First-principles data

With PET-MAD-S 1.6 (machine-learned potential), we obtain for monoclinic Sn₂Si₃GeN₈ [Pm, no. 6] a bulk modulus of 151 GPa.
With r2SCAN+D3(BJ), we obtain for S substituting for Se (site 4 of 4) in NbWMo2Se8 [P-6m2] (1 in 24) a substitution energy of -0.5 eV.
Calculations on a (0 1 0) slab of orthorhombic Pb₅S₃Se₂ [Immm, no. 71] (thickness t = 9.2 Å) with TPSS (remark: doubtful: it includes the strain energy of another functional's geometry) yield a surface energy of 0.2 J/m2.
With PBEsol, we obtain for orthorhombic InGa₂P₃ (indium gallium phosphide) [Imm2, no. 44] (with -1% equibiaxial strain parallel to (001) in the ordered crystal's frame) a lattice constant a of 3.897 Å, a lattice constant b of 11.71 Å and a lattice constant c of 5.648 Å.
With SCAN, we obtain for a (0 0 1) slab of tetragonal rutile tin(IV) oxide (thickness t = 4.8 Å) an electron affinity of 5.7 eV. When SnO2 (P42/mnm) is measured, the electron affinity is 4.8 eV.
Calculations on a free-standing 2D crystal of bulk Janus 3R-MoSSe (1-layer) with r2SCAN+rVV10 (remark: doubtful) yield an ionization energy of 5.5 eV.
Calculations on a (0 1 0) slab of orthorhombic intermetallic Fe₃Co [Cmmm, no. 65] (thickness t = 4.0 Å) with PBE yield a net magnetic moment of 2.5 μB/atom.
Calculations on orthorhombic As₄S₄TeSe [Imm2, no. 44] with r2SCAN+D3(BJ) yield a formation energy of 0.0 eV/atom.
Calculations on a (0 0 1) slab of rutile germanium oxide [P4₂/mnm, no. 136] (thickness t = 8.7 Å) with PBE+D3(BJ) (remark: doubtful: it includes the strain energy of another functional's geometry) yield a surface energy of 2.3 J/m2.
With PBE, we obtain for cubic intermetallic Pd₃In [Pm-3m, no. 221] (remark: doubtful) a density of states within about 0.4 eV of the Fermi level of 0.644 states/eV per atom.
With PBE+D4, we obtain for a (11-20) slab of trigonal Zn₃SSe₂ [P3m1, no. 156] (thickness t = 6.0 Å) an electron affinity of 3.7 eV.
Calculations on Ge2SeS3 [P1] with PBEsol yield a volume of 27 Å³/atom.
With HSE06, we obtain for a neutral phosphorus interstitial in trigonal InAl₂P₃ (indium aluminum phosphide) [P3m1, no. 156] (supercell of 24 atoms) (remark: doubtful) a net spin moment of the cell of 0.500 μB and a largest spin moment on one atom of 0.107 μB.
With PBEsol, we obtain for cubic trisilicon tetranitride a volume of 8 Å³/atom. In experiments on Si3N4 (P63/m), the volume is 10.39 Å³/atom (200 K, diffraction).
Calculations on orthorhombic PtPdSi₂ (platinum palladium silicide) [Pmc2₁, no. 26] with PET-OMAD-S (machine-learned potential) yield a lowest optical phonon at the zone centre (negative if imaginary) of 50.58 cm⁻¹.
With PBEsol, we obtain for triclinic Zr₂NbWC₄ (zirconium niobium tungsten carbide) [P-1, no. 2] a density of states within about 0.4 eV of the Fermi level of 0.323 states/eV per atom.
Calculations on WC-type tantalum(IV) carbide with RPBE yield a density of states within about 0.2 eV of the Fermi level of 0.807 states/eV per atom and a mean Fermi velocity of 3.743 10⁵ m/s.
Calculations on a free-standing 2D crystal of trigonal Al₂SeS [P3m1, no. 156] (1-layer) with PBE+D3(BJ) yield an ionization energy of 6.0 eV.
Calculations on Li2MgAg4Zn [C2/m] with PBE yield a density of states within about 0.4 eV of the Fermi level of 0.303 states/eV per atom.
Calculations on a neutral vacancy on the carbon sublattice (site 3 of 5) in monoclinic HfTa₃WC₅ (hafnium tantalum tungsten carbide) [Cm, no. 8] (30-atom cell, chemical potentials of the pure elements) with SevenNet-0 (machine-learned potential) yield a formation energy of 0.6 eV.
With SevenNet-l3i5 (machine-learned potential), we obtain for a (0 1 0) slab of monoclinic hafnium zirconate [P2₁/m, no. 11] (thickness t = 7.2 Å) a surface energy of 0.9 J/m2.
Calculations on a neutral vacancy on the sulfur sublattice (site 2 of 4) in monoclinic KInP₂S₇ [C2, no. 5] (33-atom cell, chemical potentials of the pure elements) with PET-MAD-S 1.6 (machine-learned potential) yield a formation energy of 1.3 eV.
Calculations on a (1 1 1) slab of germanium (film thickness: 9.8 Å, termination: H) with PBEsol yield a distance between the film's outermost nuclei other than H of 7.280 Å and a shortest distance between two atoms other than H of 2.449 Å.
Calculations on a (11-20)-oriented slab of Na₂HCl (parent-cubic {110} orientation, thickness of about 7 Å, with replacement of the outermost chlorine by iodine) with LDA yield an electron affinity of 2.3 eV.
With r2SCAN+D3(BJ)-ATM, we obtain for tantalum incorporated on the niobium sublattice (site 2 of 2) in trigonal NbSiC₂ [P3m1, no. 156] (1 in every 8 substituted) a substitution energy of -0.2 eV.
Calculations on hexagonal Fe₃Rh₃Si₂Ge [P-6, no. 174] with PBEsol (remark: doubtful: the cell and its end members may not have kept one structure) yield an energy of mixing from FeRhGe and FeRhSi in the P-62m structure of -11.77 meV/atom.
Calculations on the (110) surface of TiNiSi [F-43m] (5.9 Å film) with PBE yield a theoretical band gap of 0.0 eV.
Calculations on Sn substituting for Al (site 1 of 2) in Al2B3N5 [Cm] (1 in 6) with SCAN (remark: doubtful: it includes the strain energy of another functional's geometry) yield a substitution energy of 7.7 eV.
With PBE+D3(BJ), we obtain for a free-standing 2D crystal of monoclinic In₂SeS [Pm, no. 6] (1-layer) an electron affinity of 4.4 eV.
With PBE, we obtain for orthorhombic Si₂GeO₆ [C222, no. 21] (remark: doubtful: the cell and its end members may not have kept one structure) an energy of mixing from SiO2 and GeO2 in the P6222 structure of 5.781 meV/atom.
Calculations on neutral tin on the zinc site (site 2 of 2) in rhombohedral Zn₂HfSnO₆ (zinc hafnium tin oxide) [R3, no. 146] (supercell of 40 atoms) with HSE06@PBE (remark: doubtful) yield a theoretical widest gap near the Fermi level of 2.314 eV.
With PBEsol, we obtain for a (11-20) slab of hexagonal ZrMoN₂ (zirconium molybdenum nitride) [P-6m2, no. 187] (thickness t = 8.9 Å) a work function of 3.8 eV.